Calculated properties

| Compound | Space group | System | experiment | Theory | Result |
|---|---|---|---|---|---|
| RbVBr3 | P63/mmc, No. 194 | -1.5% axial strain in the [1-100] direction | unstrained RbVBr3 (hexagonal, P63/mmc): ordered moment = 1.5 μB (for V, extrapolated to 0 K) | r²SCAN | largest spin moment on one atom 2.659 μB; energy relative to the unstrained cell 0.650 meV/atom; uniaxial stress, positive in tension -0.420 GPa |
| CaCoOS | Cmc21, No. 36 | - | CaCoOS (P63mc): ordered moment = 2.72 μB (for Co, 8 K, neutron powder diffraction) | mTASK | largest spin moment on one atom 2.536 μB |
| rhombohedral LaFeO3 | R-3c, No. 167 | +1% axial strain in the [11-20] direction | unstrained LaFeO3 (orthorhombic perovskite, Pnma): ordered moment = 3.9 μB (for Fe) | DFT-LDA | largest spin moment on one atom 3.515 μB |
| Fr2NiF5 | P4/mmm | on the lattice of Fr2PdF5 | - | OFR2 | largest spin moment on one atom 0.857 μB |
| SrRuFeO6 | P-31c | -3% biaxial strain in the (0001) plane | - | r²SCAN | largest spin moment on one atom 2.445 μB; mean in-plane stress, positive in tension -7.950 GPa |
| GdCdAsO | P4/nmm | on the lattice of GdZnAsO | - | GGA-PBEsol | largest spin moment on one atom 6.759 μB |
| LiLa2RuO6 | C2/m, No. 12 | -3.6% biaxial strain parallel to (001) | unstrained LiLa2RuO6 (P21/c): ordered moment = 2.2 μB (for Ru, give or take 0.2, by neutron diffraction) | optB88-vdW | largest spin moment on one atom 1.866 μB |
| AlFeO3 | R-3c | - | - | rSCAN | largest spin moment on one atom 4.192 μB |